[rVV10] C16H4Br4N4 (P-1, No. 2): isotropic shear modulus μ (Hill approximation) = 7.31 GPa, aggregate Young's modulus Y (VRH) = 19.34 GPa, Voigt-Reuss-Hill Poisson ratio ν_VRH = 0.323
[WC] tetragonal diplatinum silicide: volume per atom = 15 Å³ per atom [expt.: volume 15.49 Å³/atom (diffraction)]
[HSE06] Pb5Se6 (C2/m, No. 12) (remark: doubtful: it includes the strain energy of another functional's geometry): E_f = -0.4 eV atom⁻¹
[PBEsol] TiMo4Al (C2/m), +0.75% uniaxial strain along [001]: D(E) averaged from about 0.2 eV below to about 0.2 eV above EF = 0.828 states/eV per atom, E_strain = 0.624 meV atom⁻¹, uniaxial stress (tension positive) = 1.856 GPa
[r2SCAN] Nb3In (P6_3/mmc, No. 194): density = 8.639 g/cm^3, mean nearest-neighbour (NN) spacing = 2.895 angstrom, lattice parameter along the a axis = 6.008 angstrom, unit-cell parameter c = 4.840 angstrom, mean Nb-site bond distance (CN = 12) = 2.983 angstrom
[PBEsol] Rb2PbI4 (C2/m, No. 12): calculated band gap = 2.4 eV
[PBEsol] PtNiCu3Al5 (P4mm, No. 99): E_f = -0.5 eV atom⁻¹
[HSE03] BaBF5 (Pmn2_1, No. 31), +1.5% equibiaxial strain in (001): calculated direct band gap = 9.438 eV
[HSE06] Au2CoGeS4 (Pmn2_1, No. 31), spin-polarized, FM: max. atomic spin moment ms = 2.525 μ_B
[HLE17] V2Hf2S5Se3 (Pm): D(E) averaged from about 0.4 eV below to about 0.4 eV above EF = 0.412 states/eV per atom, spin polarisation in the vicinity of the Fermi level = 64.96 %, max. atomic spin moment ms = 1.788 μ_B
[HSE06] Na2H2Te (C2/c, No. 15): volume per atom = 20 Å³ per atom
[HSE06+D3(BJ)] In2S2Te (R3m, No. 160): calculated band gap = 0.0 eV
[HSE06+D3] MgV2O2F8 (C2/m, No. 12), +1% equibiaxial strain in (001): calculated direct band gap = 5.491 eV, E_strain = 0.358 meV atom⁻¹, mean in-plane stress (negative in compression) = 0.796 GPa
[PET-OMat-S (machine-learned potential)] In3Ga2P2Sb3 (R3m): E_f = -0.1 eV atom⁻¹
[SevenNet-l3i5+D3(BJ) (machine-learned potential)] AuFeIBr3 (P1, No. 1) (remark: doubtful: it relaxed to a cell whose proportions differ from the given one's by over 8%): bulk elastic modulus = 11 GPa
[PBEsol] lanthanum chromate(V) (C2/c, No. 15) (remark: doubtful: it relaxed to a cell whose proportions differ from the given one's by over 8%): E_f = -2.7 eV atom⁻¹